First-principles data

According to r²SCAN, LaHfO3F (space group Cc) has a calculated band-gap energy of 5.20 eV.

At the HSE level, CaMg3O4 (calcium magnesium oxide) (space group P6_3/mmc) shows a calculated band-gap energy of 5.84 eV.

According to r²SCAN, GaAl2GeSiAs3 (space group R3m) has a calculated band-gap energy of 0.74 eV.

According to r2SCAN+rVV10, Mg7Zn8AlOF31 (space group Cm) has a calculated band-gap energy of 3.60 eV.

At the DD-r2SCANH with spin-orbit coupling level, monoclinic indium niobate shows a calculated band-gap energy of 5.55 eV.

According to r²SCAN, intermetallic NbIr5Sn2 (space group Cmmm) (non-spin-polarized) has a calculated band-gap energy of 0.00 eV.

According to HSE, BaGa4O7 (space group C2/c) has a calculated band-gap energy of 4.25 eV.

According to r²SCAN, HfMnHg (space group P4/nmm) has a calculated band-gap energy of 0.00 eV.

According to HSE, KTaN2 (potassium tantalum nitride) (space group R3) has a calculated band-gap energy of 2.84 eV. In experiments on KTaN2 (Pbca), the band gap is 2.5 eV (powder, diffuse reflectance).

According to HSE, lithium gallate (space group I-42d) has a calculated band-gap energy of 5.08 eV. Experiment gives LiGaO2 (Pna21) a band gap of 5.2 eV.

According to HSE, sodium arsenide (space group P6_3cm) has a calculated band-gap energy of 0.69 eV.

At the GW (G₀W₀@r2SCAN) level, ZnBeS2 (zinc beryllium sulfide) (space group Pna2_1) (start: r²SCAN) shows a calculated band-gap energy of 5.25 eV.

According to HSE, WO3 (space group I-42d) has a calculated band-gap energy of 4.17 eV. As measured, WO3 (monoclinic) has a band gap of 2.6 eV (approximate value).

According to HSE, SiAs4Te7 (space group P-3m1) has a calculated band-gap energy of 0.34 eV.

According to r²SCAN, GdBi3O6 (gadolinium bismuth oxide) (space group P-4) has a calculated band-gap energy of 2.79 eV.

At the HSE06+D3 level, Bi2O(SeO3)(SeO4) (space group P2_1/c) shows a calculated band-gap energy of 4.18 eV.

According to r²SCAN, Cu7Se4 (space group P-3m1) has a calculated band-gap energy of 0.00 eV.

At the DD-RSH-CAM with spin-orbit coupling level, In2AlP3 (indium aluminum phosphide) (space group Imm2) shows a calculated band-gap energy of 2.20 eV.

At the HSE level, RbZr2N3 (rubidium zirconium nitride) (space group P-3m1) shows a calculated band-gap energy of 2.50 eV.

According to HSE, kesterite copper magnesium tin selenide has a calculated band-gap energy of 0.97 eV.

According to G0W0 with spin-orbit coupling, Cs2Cd2O3 (cesium cadmium oxide) (space group C2/m) has a calculated band-gap energy of 2.61 eV.

At the r2SCAN+rVV10 level, ordered Hg0.5Cd0.5Se0.4S0.6 (space group P2) shows a calculated band-gap energy of 0.40 eV.

According to HSE, tin disulfide (space group I-42d) has a calculated band-gap energy of 2.79 eV. As measured, SnS2 (P-3m1) has a band gap of 2.1 eV (n-type).

According to HSE, Ba4Ce3O9(O2) (space group P-1) has a calculated band-gap energy of 3.71 eV.